First-principles data

Within vdW-DF2, monoclinic Ta2Re4W in C2/m, no. 12 is found to have a computed E_gap of 0.0 eV. monoclinic C4H7I2NS2 in Cc, no. 9 was studied in r2SCAN-L, where its computed Eg^dir equals 2.329 eV. Within HSE06, monoclinic La2RhPdB2N2 in C2, no. 5 (remark: doubtful: it includes the strain energy of another functional's geometry) is found to have an E − E(P-4m2 ordering) of -8.735 meV per atom. Within r2SCAN, Ti3VC4 in Cmmm is found to have a cell volume per atom of 10 Å3/atom. Within M11-L, monoclinic IrAuS4 in P2/m, no. 10 is found to have a computed E_gap of 0.5 eV. HfV3O6 in R-3 (-2.4% biaxial strain in the (0001) plane) was studied in r2SCAN, where its computed E_gap equals 1.4 eV. trigonal RbMgCrCl6 in P312, no. 149 (FM spin arrangement) was studied in r2SCAN, where its largest atomic spin magnetic moment equals 2.948 Bohr magnetons. Measurements on Cu2O (Pn-3m) find a volume of 12.96 Å³/atom (diffraction). Cu2O in P42/mnm was studied in r2SCAN, where its cell volume per atom equals 11 Å3/atom. Within SevenNet-l3i5 (machine-learned potential), tetragonal Mn2IrNi3Ga2 in P-4m2, no. 115 is found to have a cell volume per atom of 13 Å3/atom. Within r2SCAN, CaHF in P4222 is found to have an onset of the high-absorption region (α ≥ 10/μm) of 4.257 eV, a 589 nm reflectivity of 7.029 %, a refractive index at 589 nm of 1.722, an optical constant k at λ = 589 nm of 0.000, a refractive index at 193 nm of 2.084 and an optical constant k at λ = 193 nm of 0.650. tetragonal CdGa2SnAs4 in I-42m, no. 121 was studied in PBEsol, where its c44 equals 40.71 GPa, its Poisson's ratio (Voigt–Reuss–Hill average) equals 0.286, its longitudinal wave speed cL in a polycrystal equals 4.346 km s⁻¹, its transverse wave speed cT in a polycrystalline solid equals 2.380 km s⁻¹ and its Debye temperature from elastic constants equals 268.9 K. tetragonal Al3MoRu2 in P4/mmm, no. 123 (at the lattice parameters of Ti3MoRu2) was studied in SevenNet-0 (machine-learned potential), where its modulus of rigidity (Hill average) equals 34.71 GPa, its modulus of elasticity (Hill average) equals 95.53 GPa, its c11 equals 150.4 GPa, its c12 equals 109.0 GPa, its c13 equals 122.5 GPa and its c33 equals 151.1 GPa. orthorhombic VWRh10 in Imm2, no. 44 was studied in SevenNet-0 (machine-learned potential), where its cell volume per atom equals 14 Å3/atom. triclinic Cd2SnPbP3Bi in P1, no. 1 was studied in MACE-MPA-0 (machine-learned potential), where its cell volume per atom equals 30 Å3/atom. Experimentally, PtSb (P63/mmc) has a formation enthalpy of -105 kJ/mol, or -0.545 eV/atom (298.15 K, direct synthesis calorimetry). Within RPA@r2SCAN, NiAs-type PtSb in P63/mmc, no. 194 is found to have an E_f of -0.4 eV atom⁻¹. tetragonal Pd3Ni3GeSi5 in P4mm, no. 99 was studied in r2SCAN-L, where its cell volume per atom equals 13 Å3/atom. Within rev-vdW-DF2, monoclinic Sn2PtSe6 in C2/m, no. 12 ((001) biaxial strain, ε = +1%) is found to have a density of electronic states g(E) within roughly 0.2 eV on either side of the Fermi level of 0.035 states/eV per atom, an E_strain of 0.992 meV per atom and a direction-averaged in-plane stress σip (positive for tension) of 0.668 GPa. Within LDA, tetragonal TaZrTi2O8 in P422, no. 89 is found to have a density of electronic states g(E) within roughly 0.4 eV on either side of the Fermi level of 0.476 states/eV per atom, a spin polarization around the Fermi energy of 47.06 % and a largest atomic spin magnetic moment of 0.386 Bohr magnetons. monoclinic TiPtS4 in P2/m, no. 10 (external pressure of 1.5 GPa) was studied in LDA, where its computed E_gap equals 0.2 eV. Within MS2, rhombohedral CaBi2NbO6 in R3, no. 146 (remark: doubtful: it includes the strain energy of another functional's geometry) is found to have an E_f of -2.0 eV atom⁻¹. tetragonal Hf2CrNi in P4/mmm, no. 123 (at the lattice parameters of Hf2CrPt) was studied in OFR2, where its density of electronic states g(E) within roughly 0.2 eV on either side of the Fermi level equals 1.032 states/eV per atom, its ⟨vF⟩ equals 2.937 10⁵ m/s, its spin polarization around the Fermi energy equals -41.29 % and its largest atomic spin magnetic moment equals 1.243 Bohr magnetons. Within HSE03, GdPd2Si2 in I4/mmm (-3% uniaxial strain along [001]) is found to have a cell volume per atom of 17 Å3/atom. Within TASK, orthorhombic chromium disilicide (CrSi2) in Fddd, no. 70 (shear strain of +2.25% between the [010] and [100] directions) is found to have a median photon energy hν for optical transitions of 3.011 eV. rhombohedral CdMn2GeO6 in R3, no. 146 was studied in PET-OMat-S (machine-learned potential) (remark: without LO-TO splitting), where its ω_max(Γ) equals 608 cm-1. Within r2SCAN+SOC, AuSi4Sb2 in C2/m (-1% biaxial strain in the (001) plane) is found to have a density of electronic states g(E) within roughly 0.2 eV on either side of the Fermi level of 0.275 states/eV per atom. Within MACE-MPA-0 (machine-learned potential), orthorhombic AgCu4NiSn2 in Pmm2, no. 25 (under uniaxial strain of -1% in the [010] direction) is found to have a cell volume per atom of 15 Å3/atom. orthorhombic AgCuZnSnTe4 in Aem2, no. 39 was studied in HSE06 (remark: doubtful: it includes the strain energy of another functional's geometry), where its E − E(I-4 ordering) equals 27.64 meV per atom. Within r2SCAN+D3(BJ), triclinic C12H12N2Te2 in P-1, no. 2 is found to have a maximum first-shell N–neighbour separation r_max of 1.339 angstrom. rhombohedral LaNiCu2 in R3m, no. 160 was studied in r2SCAN, where its cell volume per atom equals 18 Å3/atom. rhombohedral NaBi2TaO6 in R3, no. 146 (ordering with R3 symmetry, 29% of pairs unlike) was studied in HSE06, where its ρ equals 8.221 g/cc, its ⟨dNN⟩ equals 2.107 angstrom, its unit-cell parameter a equals 5.837 angstrom and its c-axis lattice parameter equals 29.49 angstrom. tetragonal TaNbCo3Al3 in P4mm, no. 99 (biaxially strained by +2% in the (001) plane, cell otherwise fixed) was studied in MS-B86bl, where its density of electronic states g(E) within roughly 0.2 eV on either side of the Fermi level equals 0.979 states/eV per atom, its E_strain equals 12.36 meV per atom and its direction-averaged in-plane stress σip (positive for tension) equals 6.884 GPa. GaB4As3PSb in P1 was studied in r2SCAN, where its computed E_gap equals 1.1 eV.